In8Ge6BPO28 (120) surface in #8
functional: r2SCAN
surface energy: 1.10 J/m²

BaSc3Ru2Ge in #129
functional: r2SCAN
density: 5.95 g/cm³
energy above competing phases: -10 meV/atom
cohesive energy: 5.06 eV/atom
states at Fermi level: 0.49 per eV per atom

AlB2-type ZrB2
functional: r2SCAN
formation energy: -1.06 eV per atom
experiment: formation enthalpy = -326.6 kJ/mol (hexagonal, 298 K)

Na2Sn(OH)6 in R-3, scheme: MBD-FI, parts: layers
functional: HSE06+MBD-FI (on r2SCAN+rVV10's structures)
remark: unreliable with an alkali metal
exfoliation energy in HSE06+MBD-FI: 36.7 meV/Å²

Hf2SnSi (001) surface in #51
functional: r2SCAN
surface energy: 0.58 J/m²

GaAsO3 in #182
functional: r2SCAN+rVV10
formation energy: -1.70 eV per atom

Na3Li4Ag2As3 in #9, H_i
functional: r2SCAN+rVV10, against HSE06's band edges
defect's donor level, below the conduction-band bottom: 0.30 eV
defect's acceptor level, above the valence-band top: 0.55 eV
defect's deepest level, from the nearer band edge: 0.30 eV
formation energy of interstitial H⁺ at the valence-band top: 1.26 eV

Mn5Al8 (31-2) surface in #12
functional: r2SCAN
adsorption energy of F by r2SCAN: -1.28 eV

LaIr2Si2 in #139
functional: r2SCAN+rVV10
volume: 17.5 Å³ per atom
experiment: volume = 17.18 Å³/atom (diffraction)

Pb4PtIr3O14 in #166, neutral Va_O
functional: PBEsol
change of the net moment by a vacancy: 0.00 μB

Al2SbP in #122
functional: r2SCAN
density: 3.49 g/cm³
energy above competing phases: 39 meV/atom
cohesive energy: 3.75 eV/atom

Ti2VO5 in C2/c
functional: r2SCAN+U
magnetic moment: 0.00 μB per atom

TiNiZn2 in #225
functional: r2SCAN
density: 7.51 g/cm³
energy above competing phases: 95 meV/atom
cohesive energy: 3.31 eV/atom
states at Fermi level: 0.49 per eV per atom

AcI3 in #176
functional: r2SCAN+rVV10
magnetic moment: 0.00 μB per atom

BaAgP in #194
functional: r2SCAN
formation energy: -0.89 eV per atom

Cr2SnF8 in #2, compare: mixture
functional: LDA against the same mixture relaxed again
energy in LDA above the mixture of its competing phases: 11 meV per atom

Ti2TaC3 in #65
functional: r2SCAN
magnetic moment: 0.00 μB per atom

Ta5N6 in P6322
functional: r2SCAN
shear modulus: 187 GPa
Young's modulus: 468 GPa

wulfenite (PbMoO4) in #88
functional: r2SCAN+rVV10
density: 6.92 g/cm³
energy above competing phases: -95 meV/atom
cohesive energy: 5.42 eV/atom
experiment: density = 6.816 g/cm³ (scheelite, 298 K, X-ray diffraction)

pyrochlore Ho2V2O7 (110) surface
functional: r2SCAN
surface energy: 1.03 J/m²

α-P4S7
functional: DD-r2SCANH
computed band gap: 4.00 eV

Lu2TiTa2Si4 in #62
functional: r2SCAN
computed band gap: 0.00 eV

LuRhO3 in Pnma
functional: HSE06
computed least direct gap: 2.77 eV
computed band gap with spin-orbit coupling: 2.71 eV
experiment: band gap = 2.2 eV, band gap = 2.2 eV (perovskite, approximate)

Ba5Sr3Ca8Si8 in #6
functional: r2SCAN+rVV10
shear modulus: 22 GPa